First-principles data

## triclinic Bi4Re2O13 (P1, No. 1)
r²SCAN+rVV10 results
formation energy per atom: -1.5 eV/atom

## ScHfAl3C4 (P63mc)
r2SCAN meta-GGA results
formation energy per atom: -0.6 eV/atom

## trigonal NaLaGeI3Br3 (P3, No. 143)
DFT (PBE) results
formation energy per atom: -1.2 eV/atom

## Cr2Se2S (C2/m)
r2SCAN meta-GGA results
formation energy per atom: -0.9 eV/atom

## rhombohedral ScZrP2 (R-3m, No. 166)
r2SCAN meta-GGA results
formation energy per atom: -1.6 eV/atom

## tetragonal PrPaB4C4 (P4/m, No. 83)
r2SCAN meta-GGA results
formation energy per atom: -0.4 eV/atom

## Sn2SiSe4 (Pc)
r2SCAN meta-GGA results
formation energy per atom: -0.4 eV/atom

## orthorhombic Li2Sb (Cmcm, No. 63)
r²SCAN+rVV10 results
formation energy per atom: -0.6 eV/atom

## monoclinic potassium dichromate(VI) (C2/m, No. 12)
r2SCAN meta-GGA results
formation energy per atom: -2.0 eV/atom
lab value: K2Cr2O7 (P-1): formation enthalpy = -2033 kJ/mol (298 K)

## orthorhombic ThSeS (Pnma, No. 62)
r²SCAN+rVV10 results
formation energy per atom: -2.2 eV/atom

## triclinic Zn17V6O32 (P-1, No. 2)
r2SCAN meta-GGA results
formation energy per atom: -1.9 eV/atom

## hexagonal ThCuTl (P63mc, No. 186)
r2SCAN meta-GGA results
formation energy per atom: -0.2 eV/atom

## tetragonal LiSrP (P4/nmm, No. 129)
r²SCAN+rVV10 results
formation energy per atom: -1.2 eV/atom

## tetragonal NbBO4 (I41/amd, No. 141)
r²SCAN+D4 results
formation energy per atom: -2.8 eV/atom

## Cu2ZrTeI4 (I4/m)
r²SCAN+rVV10 results
formation energy per atom: -0.5 eV/atom

## rhombohedral ZnAl3HfN5 (R3m, No. 160)
r²SCAN+rVV10 results
formation energy per atom: -1.4 eV/atom

## rock-salt barium monoselenide
r²SCAN+rVV10 results
formation energy per atom: -2.4 eV/atom
lab value: formation enthalpy = -89 kcal/mol (298.15 K)

## tetragonal ThAsS (P4/nmm, No. 129)
r2SCAN meta-GGA results
formation energy per atom: -1.8 eV/atom

## Ti3CN2 (P63/mmc)
r2SCAN meta-GGA results
formation energy per atom: -1.5 eV/atom

## tetragonal titanium trialuminide (I4/mmm, No. 139)
r2SCAN meta-GGA results
formation energy per atom: -0.4 eV/atom
lab value: TiAl3 (γ, I4/mmm): formation enthalpy = -142.3 kJ/mol

## monoclinic KMo3O9 (C2/m, No. 12)
r²SCAN+rVV10 results
formation energy per atom: -2.1 eV/atom

## trigonal Mg3Ti5C2O4 (P3m1, No. 156)
r2SCAN meta-GGA results
formation energy per atom: -2.0 eV/atom

## tetragonal BaPtSn2Bi (I4mm, No. 107)
DFT-LDA results
formation energy per atom: -0.7 eV/atom

## orthorhombic phosphoryl nitride (Pna21, No. 33)
r2SCAN meta-GGA results
formation energy per atom: -1.3 eV/atom
lab value: PON (alloy, I-42d): formation enthalpy = -371.7 kJ/mol, or -1.284 eV/atom (298 K, high-temperature solution calorimetry in sodium molybdate melt)

## cubic ScMgRh2 (Fm-3m, No. 225)
r2SCAN meta-GGA results
formation energy per atom: -0.8 eV/atom

## trigonal PbLaSbO6 (P312, No. 149)
r2SCAN meta-GGA results
formation energy per atom: -2.0 eV/atom

## rhombohedral SbS2 (R-3m, No. 166)
r2SCAN meta-GGA results
formation energy per atom: -0.1 eV/atom

## hexagonal CaIn4P4 (P63mc, No. 186), treated as non-magnetic
r2SCAN meta-GGA results
formation energy per atom: -0.6 eV/atom

## tetragonal K2Na2Au (P4/nmm, No. 129), treated as non-magnetic
r2SCAN meta-GGA results
formation energy per atom: -0.1 eV/atom

## KCu2Se2 (I4/mmm)
r²SCAN+rVV10 results
formation energy per atom: -0.6 eV/atom

## tetragonal CeCl2F6 (I-42m, No. 121)
r²SCAN+rVV10 results
formation energy per atom: -2.3 eV/atom

## hexagonal rhodium monoarsenide (P63/mmc, No. 194)
r2SCAN meta-GGA results
formation energy per atom: -0.4 eV/atom